Calculated properties

HSE06+D3(BJ) run on Ag2S3 (space group R-3m), at 2.5 GPa finished: average volume per atom = 16.4 Å³ per atom
r²SCAN+rVV10 run on ordered W0.5Mo0.5S2 (space group P-6m2) finished: calculated smallest direct gap = 1.607 eV [experiment: W0.5Mo0.5S2 (alloy, P63/mmc): smallest direct gap 1.92 eV (80 K, reflectance)]
PBEsol+DMFT run on TaMnPd6 (space group P4/mmm), at 10 GPa finished: maximum long-time d-shell magnetic moment in the paramagnetic phase = 4.094 μB, largest instantaneous d-shell moment m_inst = 4.170 μB
HSE06 hybrid DFT run on ilmenite-type LiNbO3 (space group R-3) finished: average volume per atom = 11.1 Å³ per atom [experiment: volume 11.26 Å³/atom (diffraction)]
DFT (PBEsol) run on Mn2Mo2Cr3Ru (space group Pmmm), at 3 GPa (remark: doubtful) finished: lattice parameter a = 2.957 Å, b-axis length = 4.100 Å, c = 8.250 Å, crystal density = 9.279 g/cm^3, average nearest-neighbor distance = 2.502 Å, min. Mn–1NN distance = 2.514 Å
TPSS run on Nb8AlCr3Mo4 (space group Pm-3m) finished: density of electronic states g(E) within roughly 0.4 eV on either side of the Fermi level = 0.935 states/eV per atom
PET-MAD-S 1.6 (machine-learned potential) run on Pb2Hg3S4Se (space group R3m) (remark: without LO-TO splitting) finished: ω_max(Γ) = 273 cm-1
HSE06 hybrid DFT run on C8H32B6CrO2 (space group P2_1/c), at 1.5 GPa (remark: not the ground state; doubtful: the cells may be in different spin or electronic states, so their differences needn't come from the stated change) finished: largest atomic spin magnetic moment = 3.139 μB
r²SCAN+D3(BJ) run on 3R-NbS2 finished: density of electronic states g(E) within roughly 0.2 eV on either side of the Fermi level = 0.924 states/eV per atom, average electron speed at the Fermi level = 2.185 10⁵ m/s, G_VRH = 28.89 GPa, E_Hill = 73.36 GPa, single-crystal elastic constant C11 = 186.3 GPa, single-crystal elastic constant C12 = 70.53 GPa
HSE06 hybrid DFT run on AlB2-type TiB2 (space group P6/mmm) finished: B_0 = 274 GPa [experiment: bulk modulus 244 GPa]
DFT-LDA run on MgSnBi2 (space group P4/mmm) (remark: doubtful) finished: density of electronic states g(E) within roughly 0.2 eV on either side of the Fermi level = 0.516 states/eV per atom, average electron speed at the Fermi level = 7.507 10⁵ m/s
r2SCAN meta-GGA run on Co3Ga2SnGe (space group C2/c), spins ferromagnetic finished: lattice parameter a = 5.845 Å, b-axis length = 11.54 Å, c = 5.807 Å, crystal density = 8.607 g/cm^3, average nearest-neighbor distance = 2.426 Å, angle between the a and c axes of the conventional cell = 91.39 °
DFT-LDA run on FePd2Cu (space group I4/mmm), spins 90° spiral finished: total magnetic moment per atom = 0.00 Bohr magnetons per atom
PET-OMat-S (machine-learned potential) run on AgInVF6 (space group F-43m) finished: frequency of the lowest Γ-point optical mode (negative values denote imaginary frequencies) = -27.22 cm-1
DSH run on scheelite-type SrMoO4 (space group I41/a) finished: calculated smallest direct gap = 6.984 eV
HSE06 hybrid DFT run on VAu3 (space group Pm-3m), spins parallel finished: density of electronic states g(E) within roughly 0.4 eV on either side of the Fermi level = 0.387 states/eV per atom, spin polarization near E_F = 4.82 %, largest atomic spin magnetic moment = 2.648 μB
PET-MAD-S 1.6 (machine-learned potential) run on ZrNbO4 (space group R-3m), +2% uniaxial strain along [0001] finished: average volume per atom = 10.7 Å³ per atom
DD-r²SCANH run on NaLiRaSnSe4 (space group I-4), -2.4% biaxial strain in the (001) plane finished: calculated smallest direct gap = 3.553 eV, optical transition energy (median) = 7.090 eV
MGGAC run on n-butane (C4H10) finished: calculated band gap = 8.10 eV
r²SCAN+D4 run on In2Ga3P5 (space group Imm2) finished: average volume per atom = 22.1 Å³ per atom
HSE06+D3(BJ) run on C2As2F12N2Te4 (space group P2_1/c), at 2 GPa finished: calculated band gap = 2.01 eV
r2SCAN meta-GGA run on GaB2P3 (space group Imm2) finished: heat of formation = -0.35 eV per atom
DFT (PBEsol) run on MgFeC2O6 (space group R-3) finished: heat of formation = -1.68 eV per atom
r2SCAN meta-GGA run on Zr2MnIr2CuAl2 (space group P-4m2), P-4m2 order with 33% unlike pairs finished: density of electronic states g(E) within roughly 0.4 eV on either side of the Fermi level = 0.448 states/eV per atom, ΔE relative to the P-4m2 ordered structure (100% unlike pairs) = 103.0 meV/atom
r2SCAN meta-GGA run on B2 RhGa (space group Pm-3m) finished: density of electronic states g(E) within roughly 0.2 eV on either side of the Fermi level = 0.393 states/eV per atom, average electron speed at the Fermi level = 4.922 10⁵ m/s, G_VRH = 63.40 GPa, E_Hill = 172.7 GPa, single-crystal elastic constant C11 = 268.8 GPa, single-crystal elastic constant C12 = 178.4 GPa
LDA+U run on ordered Mg0.25Zn0.75S (space group P3m1) finished: orientationally averaged effective hole mass (harmonic average) = 0.467 m₀
PBEsol+DMFT run on Ti5Al3 (space group I4/mcm) finished: maximum long-time d-shell magnetic moment in the paramagnetic phase = 0.388 μB, largest instantaneous d-shell moment m_inst = 1.688 μB, effective mass enhancement = 1.351
DFT (PBEsol) run on KSbSeTe (space group R3m) finished: average electron effective mass = 0.15 m₀
MACE-MPA-0 (machine-learned potential) run on Sc4InGaN2 (space group P-6m2) finished: B_0 = 95 GPa
OFR2 run on Sc2AgLi (space group Cmcm), on the lattice of Sc2AgZn finished: density of electronic states g(E) within roughly 0.2 eV on either side of the Fermi level = 0.971 states/eV per atom
r²SCAN+rVV10 run on HfSi2C3 (space group P3m1) finished: density of electronic states g(E) within roughly 0.2 eV on either side of the Fermi level = 0.382 states/eV per atom
PET-OMat-S (machine-learned potential) run on Ir3Au (space group P4/mmm) finished: Debye temperature from elastic wave velocities = 299.7 K